Calculated properties

formula	symmetry	system	experiment	theory	result
CdFe$_{2}$O$_{4}$ spinel ferrite	-	-	refractive index = 2.39 (at 589 nm)	r2SCAN+U with independent particles and r2SCAN+U's gap, at long wavelengths	long-wave birefringence by independent particles 0.003; long-wave refractive index by independent particles 2.31
GaGe$_{3}$Rh$_{4}$	R3	start: PBEsol	-	G₀W₀@PBEsol	lifetime of electrons at 2 eV by G0W0 from PBEsol 7.6 fs; inelastic mean free path of electrons at 2 eV by G0W0 from PBEsol 2.47 nm; lifetime of holes at 2 eV by G0W0 from PBEsol 4.0 fs; inelastic mean free path of holes at 2 eV by G0W0 from PBEsol 0.7 nm; inelastic mean free path of electrons at 5 eV by G0W0 from PBEsol 1.4 nm
F$_{7}$NaY$_{2}$	R$\bar{3}$m	-	-	r2SCAN	net magnetic moment 0.0 μB per atom
BiNaTe$_{2}$	R$\bar{3}$m	-	BiNaTe2 (alloy, Fm-3m): thermal conductivity = 0.64 W/(m K) (300 K)	HSE06	lattice thermal conductivity along a at 300 K by the Boltzmann equation in HSE06 1.05 W/(m K); lattice thermal conductivity along b at 300 K by the Boltzmann equation in HSE06 1.05 W/(m K); lattice thermal conductivity along c at 300 K by the Boltzmann equation in HSE06 0.57 W/(m K); free path beyond which half of the heat is carried at 300 K by the Boltzmann equation in HSE06 5.8 nm; mean lattice thermal conductivity with one isotope of each element at 300 K by the Boltzmann equation in HSE06 0.89 W/(m K); share of the heat-carrying phonons' scattering that is by four-phonon collisions at 300 K by the Boltzmann equation in HSE06 14.9 %
AsPO5	P212121	-	-	G₀W₀@r2SCAN	calculated excess of the least direct gap over the band gap by G0W0, before the exciton 0.02 eV
BaGe4O9	P321	start: r²SCAN, carriers: electrons	-	G₀W₀@r2SCAN	electron mass by G0W0, in the lightest direction 0.36 mₑ; electron mass by G0W0, in the heaviest direction 0.37 mₑ; assured density-of-states mass of the electrons by G0W0 0.36 mₑ; complexity factor of the electrons by G0W0 1; assured complexity factor of the electrons by G0W0 1
dhcp Pr	P63/mmc	(20-21) surface	-	r2SCAN	surface energy 0.9 J/m²
BaO$_{4}$Tb$_{2}$	Pnma	-	-	r2SCAN+rVV10	formation energy -3.7 eV per atom